First-principles data

PBEsol run on PtS2, sheet finished: length of lattice vector a = 3.534 Å, average distance from each atom to its closest neighbor = 2.378 Å, vertical distance between the top and bottom atoms = 2.442 Å
PW91 run on BaGeF6 (barium hexafluorogermanate) [R-3m], (0001)-plane biaxial strain: +2.4% finished: theoretical smallest valence-to-conduction band gap at the same k-point = 5.522 eV
MACE-MPA-0 (machine-learned potential) run on ordered Sn0.25Ge0.5Si0.25O2 [Pmm2] finished: volume per atom = 10.0 Å^3/atom
PBE run on HfVAlC [P-3m1], P-3m1 atomic arrangement with 25% mixed pairs finished: volume per atom = 14.4 Å^3/atom
PBEsol run on ordered Zr0.5Ti0.5Si [Pmc2_1], +1% uniaxial deformation along [001] finished: electronic DOS in a window of about ±0.2 eV centered on the Fermi energy = 0.299 states/eV per atom, energy difference ΔE with respect to the unstrained lattice = 0.833 meV per atom, uniaxial stress (+ tensile, − compressive) = 1.721 GPa
PBE run on TiNbO4 [Pmn2_1] (remark: doubtful: it includes the strain energy of another functional's geometry) finished: formation energy per atom = -2.85 eV/atom
GW (G0W0 from PBE) run on ordered Sn0.125Ge0.125Si0.75 [P-42m], under an applied pressure of 1 GPa finished: theoretical electronic band gap = 0.53 eV
PBEsol run on cubic potassium bismuthide [Fm-3m] finished: volume per atom = 38.9 Å^3/atom [lab value: K3Bi (P63/mmc): volume 45.17 Å³/atom (diffraction)]
PBE run on ordered HfS0.75Te0.75Se0.5, free-standing 2D crystal, +1% in-plane biaxial strain finished: work function = 4.92 eV
PBEsol run on ordered HgS0.5Se0.5 [P3m1] finished: lowest optical phonon frequency at Γ (imaginary shown as negative) = 20.99 cm-1
PBE run on Al4B3P7 [Cm] finished: volume per atom = 16.5 Å^3/atom
PBE+D3(BJ) run on 1T-tin diselenide finished: volume per atom = 25.6 Å^3/atom [lab value: volume 25.73 Å³/atom (diffraction)]
PBE run on sinoite (disilicon dinitride oxide), biaxially strained by -3% in the (001) plane, cell otherwise fixed finished: energy difference ΔE with respect to the unstrained lattice = 17.57 meV per atom, avg. in-plane stress (+ = tension) = -7.864 GPa
PBEsol run on FeSi-type ruthenium monosilicide finished: formation energy per atom = -0.70 eV/atom [lab value: RuSi (phase not stated): formation enthalpy -84.098 kJ/mol]
GLLB-SC run on Cd6SeSTe4 [P3] finished: theoretical smallest valence-to-conduction band gap at the same k-point = 1.044 eV
PET-OMAD-S (machine-learned potential) run on TaSi5C6 [R3] (remark: without LO-TO splitting) finished: highest Γ-point phonon frequency = 802 cm-1